Computed values

Ti-Nb-Ni-Al compound TiNbNi₂Al₄ in Pmm2
functional: GGA-PBE
V/N: 14.7 Å³/atom

sodium lithium chloride Na₃LiCl₄ in Pm3̄m
functional: PET-OMat-S (machine-learned potential)
V/N: 21.8 Å³/atom

Mn-Co compound MnCo₃ in P4/mmm
functional: PET-OMat-S (machine-learned potential)
V/N: 11.4 Å³/atom

InB₂N₃ in Cmc2₁
functional: GGA-PBEsol
V/N: 8.1 Å³/atom

Rb₂SeBr₆ in I4/mmm
functional: PET-OMat-S (machine-learned potential)
V/N: 35.9 Å³/atom

Y-Ni-Rh compound YNi₃Rh₂ in P6/mmm
functional: GGA-PBEsol
V/N: 14.4 Å³/atom

In₃Sb₃SeTe₈ in Cm
functional: MACE-MPA-0+D3(BJ) (machine-learned potential)
V/N: 30.2 Å³/atom

zinc-blende ZnS in F-43m
functional: PET-OMat-S (machine-learned potential)
V/N: 20.2 Å³/atom
lab value: volume = 19.84 Å³/atom (diffraction)

Al₃P₂As in Cm
functional: GFN1-xTB (tight binding)
V/N: 21.4 Å³/atom

L12 NiPt3 in Pm-3m
functional: GGA-PBE
V/N: 14.6 Å³/atom

hafnium zirconium niobium oxide HfZrNb₂O₈ in I4̄2m
functional: MACE-MPA-0 (machine-learned potential)
V/N: 11.2 Å³/atom

Ti3SnSi4S16 in I-4m2
functional: DFT-LDA
V/N: 20.8 Å³/atom

magnesium zinc oxide MgZn₃O₄ in P4̄3m
functional: DFT-LDA
V/N: 11.4 Å³/atom

GeSi₅ in C2/m
functional: GFN1-xTB (tight binding)
V/N: 22.3 Å³/atom

alpha-quartz SiO2 in P3221
functional: Vashishta (force field)
V/N: 12.6 Å³/atom
lab value: volume = 12.56 Å³/atom (diffraction)

CsAuI₂Cl in I4/mmm
functional: MACE-MPA-0 (machine-learned potential)
V/N: 42.1 Å³/atom

NbW₃S₄Se₄ in Cm
functional: r2SCAN+D3(BJ)
V/N: 19.6 Å³/atom

WSTe in P6₃mc
functional: PET-MAD-S 1.6+D3(BJ) (machine-learned potential)
V/N: 21.2 Å³/atom

Si₄GeSn₃ in Pm
functional: PET-MAD-S 1.6 (machine-learned potential)
V/N: 25.6 Å³/atom

Mg₂SnSiN₄ in P2₁
functional: SevenNet-0 (machine-learned potential)
V/N: 12.5 Å³/atom

Pd-Pt-Cd-Mg compound PdPtCd₄Mg₂ in Pmm2
functional: PET-OMAD-S (machine-learned potential)
V/N: 17.8 Å³/atom

thallium lead iodide TlPbI₃ in Cmcm
functional: AM05
V/N: 40.5 Å³/atom
lab value: volume = 40.81 Å³/atom (diffraction)

barium strontium hafnium oxide BaSrHf₂O₆ in I4̄2m
functional: GGA-PBEsol
V/N: 14.0 Å³/atom

Sn2AsP in P4/mmm
functional: PET-OMAD-S (machine-learned potential)
V/N: 22.1 Å³/atom